Calculated properties

1. orthorhombic Pb8S7Se (space group Cmmm, #65): LAK theoretical widest gap near the Fermi level 1.021 eV, theoretical gap between filled and empty levels 1.021 eV
2. orthorhombic Ba3Sb2O (space group Pbam, #55), Si incorporated on the Sb sublattice (site 1 of 2), substitution level 1/16: HISS (remark: doubtful) theoretical widest gap near the Fermi level 0.552 eV, theoretical gap between filled and empty levels 0.552 eV
3. ZrTi2O6 (space group C2), neutral O vacancy (site 2 of 3), 36-atom cell: GW (G₀W₀@r2SCAN) (remark: doubtful) theoretical widest gap near the Fermi level 3.625 eV
4. rhombohedral ZnNi3O7 (space group R-3, #148): RS-DDH theoretical widest gap near the Fermi level 2.353 eV, theoretical gap between filled and empty levels 2.353 eV
5. orthorhombic Pb8SSe6Te (space group Cmmm, #65), P incorporated on the Se sublattice (site 2 of 2), substitution level 1/12: r2SCAN+rVV10 theoretical widest gap near the Fermi level 0.361 eV, theoretical gap between filled and empty levels 0.000 eV
6. MgBeSn2P4 (space group I-4): DFT-PBEsol theoretical widest gap near the Fermi level 1.052 eV, theoretical gap between filled and empty levels 1.052 eV
7. rhombohedral Ag3NO3Se (space group R3c, #161), Ge incorporated on the Se sublattice, substitution level 1/4: hybrid DFT (HSE06) theoretical widest gap near the Fermi level 0.868 eV, theoretical gap between filled and empty levels 0.634 eV, net spin moment of the cell 2 μB, largest spin moment on one atom 0.662 μB
8. monoclinic Zn4Mg2S3Se3 (space group Cm, #8), neutral Zn vacancy (site 4 of 4), simulation box of 24 atoms: hybrid DFT (HSE06) theoretical widest gap near the Fermi level 2.172 eV, theoretical gap between filled and empty levels 0.000 eV, net spin moment of the cell 2 μB, largest spin moment on one atom 0.379 μB
9. tetragonal NiRb3O2 (space group P4_2/mnm, #136), Rh incorporated on the Ni sublattice, substitution level 1/4: HISS theoretical widest gap near the Fermi level 3.133 eV, theoretical gap between filled and empty levels 3.133 eV, net spin moment of the cell 5 μB, largest spin moment on one atom 1.302 μB
10. Sr3SiO5 (space group P4/ncc), Ca substituting for Sr (6-fold site), 1 in 12: DD-RSH-CAM theoretical widest gap near the Fermi level 7.361 eV, theoretical gap between filled and empty levels 7.361 eV
11. Hf3Sn2S5Se5 (space group P3m1): LC-ωPBE theoretical widest gap near the Fermi level 5.388 eV, theoretical gap between filled and empty levels 5.388 eV
12. Cu3PSe4 (space group Pmn21), Hf substituting for Cu (site 1 of 2), 1 in 12: hybrid DFT (HSE06) theoretical widest gap near the Fermi level 0.356 eV, theoretical gap between filled and empty levels 0.000 eV; vs experiment: Cu3PSe4 (Pmn21): optical gap = 1.4 eV (at room temperature, by diffuse reflectance, on a powder)
13. orthorhombic V3SrO7 (space group Pmmn, #59), Ta incorporated on the vanadium sublattice (9-fold site), substitution level 1/12: DFT-PBEsol theoretical widest gap near the Fermi level 0.286 eV, theoretical gap between filled and empty levels 0.000 eV
14. hexagonal InYO3 (space group P6_3cm, #185), Pb incorporated on the Y sublattice (site 2 of 2), substitution level 1/6: hybrid DFT (HSE06) (remark: doubtful) theoretical widest gap near the Fermi level 1.362 eV; vs experiment: undoped InYO3 (P63cm): band gap = 3.8 eV (powder, diffuse reflectance edge)
15. orthorhombic InZn2PN4 (space group Pmn2_1, #31): DFT-PBEsol theoretical widest gap near the Fermi level 1.484 eV, theoretical gap between filled and empty levels 1.484 eV
16. monoclinic AlGa2In3As6 (space group Pm, #6), Er incorporated on the Al sublattice, substitution level 1/4: hybrid DFT (HSE06) theoretical widest gap near the Fermi level 1.121 eV, theoretical gap between filled and empty levels 0.707 eV, net spin moment of the cell 3 μB, largest spin moment on one atom 2.979 μB
17. corundum-type Ga2O3, Hf incorporated on the Ga sublattice, x_Hf = 6.25%: hybrid DFT (HSE06) theoretical widest gap near the Fermi level 4.241 eV, theoretical gap between filled and empty levels 0.000 eV; vs experiment: undoped Ga2O3 (α, corundum, R-3c): band gap = 5.1 eV
18. tetragonal SnZnCu2S4 (space group I-42m, #121), W incorporated on the Sn sublattice, substitution level 1/5: hybrid DFT (HSE06) theoretical widest gap near the Fermi level 0.959 eV, theoretical gap between filled and empty levels 0.959 eV, net spin moment of the cell 2 μB, largest spin moment on one atom 1.180 μB
19. orthorhombic LiCs2PO4 (space group Cmc2_1, #36), neutral interstitial H atom, simulation box of 32 atoms: MS-B86bl (remark: doubtful: the cell's symmetry or starting geometry may have kept it from a lower structure) theoretical widest gap near the Fermi level 4.409 eV, theoretical gap between filled and empty levels 0.728 eV
20. HfTiSnS6 (space group Cm): rVV10 theoretical widest gap near the Fermi level 0.398 eV, theoretical gap between filled and empty levels 0.398 eV
21. tetragonal CrLi2NaO4 (space group I-42m, #121), Mg incorporated on the Na sublattice, substitution level 1/4: hybrid DFT (HSE06) theoretical widest gap near the Fermi level 1.287 eV, theoretical gap between filled and empty levels 0.088 eV, net spin moment of the cell 5 μB, largest spin moment on one atom 1.504 μB
22. monoclinic Zn3MgS3Te (space group Pm, #6), neutral S vacancy (site 3 of 3), simulation box of 32 atoms: DD-r2SCANH theoretical widest gap near the Fermi level 2.369 eV, theoretical gap between filled and empty levels 2.369 eV
23. w-BN (space group P63mc): hybrid DFT (HSE06) theoretical widest gap near the Fermi level 6.517 eV, theoretical gap between filled and empty levels 6.517 eV; vs experiment: BN (phase not stated): band gap = 6.4 eV (300 K, indirect)
24. hexagonal GaInS3 (space group P6_1, #169): WC theoretical widest gap near the Fermi level 2.037 eV, theoretical gap between filled and empty levels 2.037 eV; vs experiment: band gap = 2.73 eV (imaging spectroscopic ellipsometry)
25. monoclinic NbGdO4 (space group C2/c, #15), Br incorporated on the O sublattice (3-fold site), substitution level 1/16: DFT (r2SCAN) theoretical widest gap near the Fermi level 3.119 eV, theoretical gap between filled and empty levels 0.343 eV; vs experiment: NbGdO4 (C2/c): optical gap = 4.93 eV (from a fit that allows for excitons, at an unstated temperature, by diffuse reflectance, on a powder)
26. ilmenite-type SnZnO3, Co incorporated on the Zn sublattice, x_Co = 12.5%: SCAN0 theoretical widest gap near the Fermi level 3.953 eV, theoretical gap between filled and empty levels 3.953 eV, net spin moment of the cell 3 μB, largest spin moment on one atom 2.786 μB; vs experiment: undoped SnZnO3 (R-3): band gap = 3.7 eV (powder, optical absorption)
27. orthorhombic ZrIBr2 (space group Amm2, #38), Cl incorporated on the I sublattice, substitution level 1/8: optB88-vdW theoretical widest gap near the Fermi level 0.938 eV, theoretical gap between filled and empty levels 0.082 eV
28. monoclinic Ti2HfMg3N6 (space group C2/m, #12): DFT (LDA) theoretical widest gap near the Fermi level 0.481 eV, theoretical gap between filled and empty levels 0.481 eV
29. rhombohedral SnSb2Te4 (space group R-3m, #166): HISS theoretical widest gap near the Fermi level 0.610 eV, theoretical gap between filled and empty levels 0.610 eV
30. trigonal NiLaO6At (space group P312, #149), neutral La self-interstitial, simulation box of 27 atoms: LC-ωPBE theoretical widest gap near the Fermi level 6.408 eV, theoretical gap between filled and empty levels 6.408 eV, net spin moment of the cell 3 μB, largest spin moment on one atom 0.849 μB
31. In2Ga4N5As (space group P3), neutral Ga vacancy (4-fold site), 36-atom cell: hybrid DFT (HSE06) (remark: doubtful) theoretical widest gap near the Fermi level 0.672 eV
32. Cs2SrMgBi2 (space group P-4m2), neutral Cs-on-Sr antisite, 24-atom cell: hybrid DFT (HSE06) theoretical widest gap near the Fermi level 0.395 eV, theoretical gap between filled and empty levels 0.000 eV, net spin moment of the cell 1 μB, largest spin moment on one atom 0.152 μB